Simulation summary

tetragonal Zr$_{2}$Nb$_{2}$Pt [I4/mmm] by r2SCAN+rVV10 -> incompressibility 161 GPa
Ag2HgI2 [C2/m] by G₀W₀@r2SCAN -> bandgap calculated with G0W0 1.72 eV
Mg$_{2}$Ni$_{3}$Si Laves phase, (10$\bar{1}$7) facet, spin polarisation off by r2SCAN -> E$_{vac}$ − E$_{F}$ 3.92 eV
3R-Pr$_{5}$Ni$_{19}$ by r2SCAN -> E$_{form}$ -0.23 eV atom⁻¹
Cs2ZrO3 [Cmcm] by HSE06 -> calculated E$_{g}$ (direct) 5.40 eV
monoclinic Y$_{2}$NICl$_{2}$ [C2/m] by r2SCAN+rVV10 -> E$_{form}$ -2.23 eV atom⁻¹
SrCuF4 [I4/mcm] by r2SCAN -> total magnetic moment per atom 0.00 μB/atom
MgTa2O6 [P42/mnm] by r2SCAN -> mean atomic volume 11.4 Å^3/atom; vs measured: volume 11.38 Å³/atom (diffraction)